Calculated properties

- Hf₂S₃ (C2/m, #12): DFT-r2SCAN mean atomic volume 19.8 Å³/atom
- Zr₅Te₄ (I4/m, #87): r²SCAN+rVV10 mean atomic volume 25.1 Å³/atom; vs measured: volume 24.74 Å³/atom (293 K, diffraction)
- Pd₃Pt₅Au₄ (Pmmm, #47): DFT-r2SCAN mean atomic volume 15.9 Å³/atom
- OsTe2 (Pnnm): r²SCAN+rVV10 mean atomic volume 23.0 Å³/atom; vs measured: OsTe2 (Pa-3): volume 21.81 Å³/atom (diffraction)
- GaS₂ (P1̄, #2): r²SCAN+rVV10 mean atomic volume 22.2 Å³/atom
- ordered In₀.₇₅Ga₀.₂₅N (Pmc2₁, #26): DFT-r2SCAN mean atomic volume 14.4 Å³/atom
- AgTa₂O₆ (Pbcn, #60): DFT-r2SCAN mean atomic volume 12.4 Å³/atom
- CsYMgTe₃ (Cmcm, #63): r²SCAN+rVV10 mean atomic volume 37.1 Å³/atom
- Li₃Y₄AgSe₂S₆ (C2/m, #12): DFT-r2SCAN mean atomic volume 21.5 Å³/atom
- NiMnAl₂O₆ (P1̄, #2): r²SCAN+U mean atomic volume 9.0 Å³/atom
- ZnSeO₃ (zinc selenite) (Pnma, #62): DFT-r2SCAN mean atomic volume 11.5 Å³/atom; vs measured: ZnSeO3 (Pbca): volume 13.40 Å³/atom (diffraction)
- TlBiO3 (R-3): r²SCAN+rVV10 mean atomic volume 18.4 Å³/atom